Calculated properties

RbTlSe [#156]
functional: r2SCAN+rVV10
net magnetic moment μ: 0.0 μ_B/atom

CsTlCl3 [#225]
functional: r2SCAN meta-GGA
heat of formation: -1.6 eV atom⁻¹

AcNiAl2 [Cmcm]
functional: r2SCAN meta-GGA
net magnetic moment μ: 0.0 μ_B/atom

CaFe3Ti4O12 [#204]
functional: r2SCAN meta-GGA
density: 4.74 g cm⁻³
energy relative to competing phases: 64 meV atom⁻¹
cohesive energy: 6.17 eV atom⁻¹

Mo2SeI2 [P1]
functional: r2SCAN meta-GGA
theoretical bandgap: 1.3 eV

ordered TaSe0.5S1.5 [#187]
functional: r2SCAN+rVV10
net magnetic moment μ: 0.2 μ_B/atom

LaPt6B4 [#191]
functional: DFT-LDA
theoretical bandgap: 0.0 eV

LaF3 [P-3c1]
functional: r2SCAN meta-GGA
net magnetic moment μ: 0.0 μ_B/atom

HfOs2 [#227]
functional: DFT (PBE)
net magnetic moment μ: 0.0 μ_B/atom

V2Ni3Si [#194]
functional: r2SCAN meta-GGA
heat of formation: -0.4 eV atom⁻¹

Pt5AlP [P4/mmm]
functional: r2SCAN meta-GGA
net magnetic moment μ: 0.0 μ_B/atom

MnCoRuSi [#216]
functional: r2SCAN meta-GGA
net magnetic moment μ: 1.0 μ_B/atom
observed: MnCoRuSi (alloy, Fm-3m): saturation moment per atom 0.98 μB (3 K, vibrating sample magnetometry)

SrBeF4 [I41/a]
functional: an optimally tuned hybrid with spin-orbit coupling
theoretical bandgap: 13.6 eV

half-Heusler ZrRuTe
functional: HSE06 hybrid DFT
theoretical bandgap: 1.8 eV

LiMnO2 [#141]
functional: r2SCAN+U+rVV10
density: 4.45 g cm⁻³
total density of states (TDOS) at EF: 0.13 per eV per atom
observed: LiMnO2 (orthorhombic, Pmmn): density 4.2 g/cm³

Pa2CoSb4 [#115]
functional: r2SCAN+rVV10
energy relative to competing phases: -5 meV atom⁻¹
total density of states (TDOS) at EF: 0.32 per eV per atom

RbPdAuCl4 [Pnma]
functional: r2SCAN meta-GGA
heat of formation: -1.0 eV atom⁻¹

K4Li2Sc4S9 [P3m1], no spin
functional: r2SCAN meta-GGA
theoretical direct gap Eg^dir: 1.36 eV

CsK2Bi [#225]
functional: HSEsol
heat of formation: -0.5 eV atom⁻¹

MoPt2Al7 [#139]
functional: r2SCAN meta-GGA
V/N: 16 A^3/atom

perovskite YMnO3
functional: r2SCAN+U
theoretical bandgap: 0.5 eV
observed: YMnO3 (hexagonal, P63cm): optical gap 1.28 eV (single crystal, 298 K, absorption edge)

CsCu(BF4)F2 [#63]
functional: r2SCAN meta-GGA
V/N: 16 A^3/atom

Mn2FeCl6 [P42/mnm]
functional: r2SCAN+U
net magnetic moment μ: 0.0 μ_B/atom

AgCoCl4 [#10]
functional: r2SCAN+U
density: 3.59 g cm⁻³
energy relative to competing phases: 33 meV atom⁻¹